Crystal & Symmetry & Case & Functional & Remark & Result & observed \\
\hline
Sc$_{6}$O$_{5}$N & P-3m1 & - & r²SCAN & - & α²F-weighted log-average phonon energy from r2SCAN 18.6 meV; London magnetic penetration depth of the defect-free crystal from r2SCAN 52 nm; ξ$_{clean}$ (r²SCAN) 27 nm; r2SCAN superconducting gap anisotropy on the Fermi surface 57 %; r2SCAN-calculated λ × mean-squared phonon energy 818 meV²; pair-breaking current density in the absence of defects 142 MA/cm² & - \\
BeSi$_{6}$C$_{6}$ & P-3m1 & - & HSE06 & - & calculated min. direct gap 2.62 eV; D$_{calc}$ 2.96 g cm⁻³; formation energy ΔE$_{cp}$ relative to the most competing phases 124 meV per atom & - \\
Tl$_{2}$In$_{10}$Sn$_{3}$Te$_{19}$ & C2 & temperature: 300 & Boltzmann equation in PET-MAD, on a structure that the potential relaxed and DFT didn't & - & coherence fraction κ$_{C}$/κ$_{L}$ at room temperature (MLIP, BTE) 41.66 %; four-phonon scattering fraction for heat-carrying phonons at room temperature (BTE, MLIP) 13.7 %; phonon mean-free-path at a normalised accumulated thermal conductivity of 0.5 at room temperature (Peierls–Boltzmann equation, ML interatomic potential) 20.4 nm; MLIP lattice thermal conductivity in the a direction at room temperature from the phonon BTE 0.24 W m-1 K-1; phononic thermal conductivity κ$_{ph}$ parallel to the crystallographic b axis at room temperature from the BTE with a machine learning potential (MLP) 0.17 W m-1 K-1; κ$_{ph}$ ∥ c (300 K, BTE, ML potential) 0.20 W m-1 K-1 & - \\
Li2Ba3Zr(PO4)4 & P-3 & - & r²SCAN & - & elastic shear modulus 32 GPa; Young's modulus 80 GPa & - \\
WSeS & P31m & - & HSE06 & - & calculated bandgap energy 1.15 eV & WSeS (P3m1): optical gap 1.84 eV (film, 1 layer, photoluminescence band centre) \\
BeW$_{6}$O$_{12}$ & P1 & - & r²SCAN & - & volume per atom 13.0 Å³/atom & - \\
Zn$_{2}$SnGeP$_{4}$ & I-4 & - & HSE06 & - & calculated bandgap energy 1.88 eV & - \\
Li3Ni7TiO11 & Cm & - & r²SCAN & - & heat of formation -1.68 eV/atom & - \\
KFeS$_{2}$(130) & C2/c & - & r²SCAN & - & surface energy 0.22 J m⁻² & - \\
Ag$_{2}$In$_{4}$Se$_{7}$ & C2 & - & r2SCAN+rVV10 & - & calculated min. direct gap 0.68 eV & - \\
2H-TaSe$_{2}$ & P6$_{3}$/mmc & - & r2SCAN, intrinsic part, bands filled at 300 K & - & r2SCAN spin Hall conductivity with spin polarization parallel to the spin current 128 ħ/e S/cm; r2SCAN SHC -96 ħ/e S/cm & - \\
MnFe2GeN & I4/mcm & - & r2SCAN+DMFT at 600 K with a fixed double counting & - & change in resistivity ρ on lowering the assumed scattering rate from Γ to Γ/10 1 %; thermoelectric power factor S²σ of the paramagnetic phase at 600 K from DMFT 1.4 μW/(cm K²); κ$_{el}$ (DMFT, PM phase, T = 600 K) 7.9 W m-1 K-1 & - \\
Sc$_{2}$TiO$_{5}$ & Cm & - & r²SCAN & - & volume per atom 12.8 Å³/atom & - \\
ZnBeO2 & I-42d & (103) surface & r²SCAN & - & surface energy 1.60 J m⁻² & - \\
double perovskite Ca$_{3}$WO$_{6}$ & - & - & r²SCAN & - & D$_{calc}$ 5.18 g cm⁻³; cohesive energy per atom 6.19 eV/atom & - \\
Sr3CaB8O16 & Pba2 & - & r²SCAN & without LO-TO splitting & top zone-centre optical mode 1598 cm^-1 & - \\
NaAlSbAs$_{3}$(001) & Pnma & - & r2SCAN+rVV10 & may be polar & surface energy 0.69 J m⁻² & - \\
delafossite CuInO$_{2}$(01-12) & R-3m & - & r2SCAN+rVV10 & - & surface energy 0.97 J m⁻² & - \\
Sc$_{2}$O$_{3}$(010) & Pna2$_{1}$ & - & r²SCAN & - & surface energy 1.55 J m⁻² & - \\
K$_{2}$Hg$_{2}$CdS$_{4}$(201) & Pbcn & - & r2SCAN+rVV10 & - & surface energy 0.40 J m⁻² & - \\
α-SnO(001) & - & - & r²SCAN & - & ionization potential 4.51 eV & SnO (P4/nmm): ionisation energy 4.65 eV (film, p-type, measured in air, photoelectron spectroscopy in air) \\
Ge$_{5}$Si$_{11}$ & P1 & - & HSE06 & - & calculated bandgap energy 1.08 eV & - \\
GdLu$_{3}$O$_{6}$ & Ia-3 & temperature: 300 & Boltzmann equation in r2SCAN & - & average relative linewidth ⟨Γ/ω⟩ at room temperature from the r2SCAN phonon Boltzmann equation 1.48 % & - \\
zinc-blende BePo & F-43m & temperature: 300, mass of: Po, mass: 79.0 & Boltzmann equation in r2SCAN+rVV10, with Po's mass set to 79 & - & average lattice thermal conductivity at room temperature (BTE, r2SCAN) with the atomic mass of one element changed 149.96 W m-1 K-1; largest eigenvalue of κ$_{lat}$ (r2SCAN, phonon BTE, T = 300 K, one element's mass altered) 149.96 W m-1 K-1; lattice thermal conductivity along the least conductive direction at room temperature (BTE, r2SCAN, one element's atomic mass modified) 149.96 W m-1 K-1; lattice thermal conductivity anisotropy κ$_{max}$/κ$_{min}$ at room temperature with one element's mass changed (BTE, r2SCAN) 1.00; direction-averaged κ$_{L}$ at room temperature without isotope scattering (r2SCAN phonon BTE, modified atomic mass for one element) 149.96 W m-1 K-1; average frequency-normalised phonon broadening at room temperature from Boltzmann transport in r2SCAN with a modified mass for one element 0.17 % & - \\
HfZn$_{2}$Al & P4/mmm & spin-orbit: if heavy & the Boltzmann equation for a metal (r2SCAN, scaled by Ziman's formula, with PBEsol's spin-orbit correction) & - & phonon-limited resistivity at 77 K from the Ziman formula (r2SCAN, including any spin-orbit correction) 1.70 μΩ cm & - \\
CdCN2 & P63/mmc & wavelength: 589 & HSE06 with independent particles & - & absorption coefficient α at λ = 589 nm from the HSE06 band structure 0 per μm; independent-particle optical dielectric constant from the HSE06 band structure 3.95; HSE06 Abbe number 28.3 & - \\
hexagonal MnTe & - & - & r2SCAN+rVV10 & - & volume per atom 24.0 Å³/atom & volume 25.08 Å³/atom (diffraction) \\
Sn$_{4}$Se$_{3}$S & Pm & temperature: 600, bands: hse06, carriers: holes, doping: 19 & AMSET without the carriers' screening of phonons (r2SCAN's bands fitted to HSE06's, with spin-orbit coupling) & - & relative contribution of polar optical phonons to hole scattering in the pure crystal at 600 K 88 %; polar optical phonon scattering rate of holes in the pure crystal at 600 K 103.9 per ps; σ (p = 10¹⁹ cm⁻³, 600 K, AMSET) 46 S/cm; S (AMSET, p = 10¹⁹ cm⁻³, T = 600 K) 343 μV K⁻¹ & - \\
In$_{2}$SeS$_{2}$ & I4$_{1}$md & - & phonons at Γ and the response to a field (r2SCAN+rVV10) & - & static relative permittivity supplied to AMSET 7.7; polar phonon effective energy ħω_eff 24 meV & - \\
ScGa(BO3)2 & R-3 & - & G0W0 with spin-orbit coupling & - & calculated bandgap energy 7.82 eV & - \\
PaTe$_{5}$(041) & Cmcm & - & r2SCAN+rVV10 & - & surface energy 0.22 J m⁻² & - \\
Cu$_{12}$Ti$_{4}$SiO$_{16}$ & I23 & - & r2SCAN with independent particles and HSE06's gap, at 589 nm & - & refractive-index anisotropy Δn at 589 nm (when below the direct energy gap) 0.000; index of refraction at λ = 589 nm (if hν is below the direct bandgap) 1.92 & - \\